DFT results

With HSE06, with r2SCAN's spin-orbit correction, we obtain for BaCu$_{2}$O$_{2}$ (space group I4$_{1}$/amd, No. 141) (light: 405, lifetime: 1, gap: HSE06, bands: semilocal) a calculated band gap in the cell of 2.56 eV.

With HSE06, with r2SCAN's spin-orbit correction, we obtain for ZnGa$_{2}$SnN$_{4}$ (space group Pc, No. 7) a calculated band gap in the cell of 2.14 eV.

With HSE06, with r2SCAN's spin-orbit correction, we obtain for chalcopyrite magnesium germanium arsenide (light: sun, lifetime: 1, gap: HSE06, bands: semilocal) a calculated band gap in the cell of 1.52 eV.

With HSE06, with r2SCAN's spin-orbit correction, we obtain for chalcopyrite cadmium silicon arsenide (light: 638, lifetime: 1, gap: HSE06, bands: semilocal) a calculated band gap in the cell of 1.39 eV. In experiments on it, the band gap is 1.55 eV.

With HSE06, with r2SCAN's spin-orbit correction, we obtain for CdZnGe2As2P2 (space group C2) (light: sun, lifetime: 1, gap: HSE06, bands: semilocal) a calculated band gap in the cell of 1.31 eV.

With HSE06, with r2SCAN's spin-orbit correction, we obtain for PdPS (palladium phosphide sulfide) (space group Pbcn, No. 60) a calculated band gap in the cell of 1.80 eV. Measurements on PdPS (Pbcn) find a band gap of 1.45 eV.

With HSE06, with r2SCAN's spin-orbit correction, we obtain for LiHg$_{2}$InS$_{4}$ (space group I$\bar{4}$, No. 82) (light: 638, lifetime: 1, gap: HSE06, bands: semilocal) a calculated band gap in the cell of 1.87 eV.

With HSE06, with r2SCAN's spin-orbit correction, we obtain for CdAlSiAs$_{3}$ (space group C222$_{1}$, No. 20) (light: lamp, lifetime: 1, gap: HSE06, bands: semilocal) a calculated band gap in the cell of 1.74 eV.

Calculations on Ca$_{3}$ScPS$_{3}$ (space group P4/mmm, No. 123) (light: sun, lifetime: 1, gap: HSE06, bands: semilocal) with HSE06, without spin-orbit coupling yield a calculated band gap in the cell of 0.80 eV.

Calculations on ZnGa$_{2}$Se$_{4}$ (zinc gallium selenide) (space group P$\bar{4}$2c, No. 112) (light: 520, lifetime: 1, gap: HSE06, bands: semilocal) with HSE06, with r2SCAN's spin-orbit correction yield a calculated band gap in the cell of 2.16 eV. Measurements on ZnGa2Se4 (phase not stated) find a band gap of 2.2 eV (298 K, approximate).

Calculations on Pb9TiO11 (space group P4) with HSE06, with r2SCAN's spin-orbit correction yield a calculated band gap in the cell of 2.29 eV.

Calculations on CuMg2AlTe4 (space group I-4) (light: 450, lifetime: 1, gap: HSE06, bands: semilocal) with HSE06, with r2SCAN's spin-orbit correction yield a calculated band gap in the cell of 2.36 eV.

With HSE06, with r2SCAN's spin-orbit correction, we obtain for BaAg$_{2}$Se$_{2}$ (space group I4$_{1}$/amd, No. 141) (light: 405, lifetime: 1, gap: HSE06, bands: semilocal) a calculated band gap in the cell of 2.74 eV.

With HSE06, with r2SCAN's spin-orbit correction, we obtain for CdAlSbTe (space group R3m, No. 160) (light: sun, lifetime: 1, gap: HSE06, bands: semilocal) a calculated band gap in the cell of 1.55 eV.

With HSE06, with r2SCAN's spin-orbit correction, we obtain for Ba$_{2}$OSe (space group Pmmn, No. 59) (light: 405, lifetime: 1, gap: HSE06, bands: semilocal) a calculated band gap in the cell of 2.85 eV.

Calculations on HgZn2In4Se9 (space group C2) (light: sun, lifetime: 1, gap: HSE06, bands: semilocal) with HSE06, with r2SCAN's spin-orbit correction yield a calculated band gap in the cell of 1.58 eV.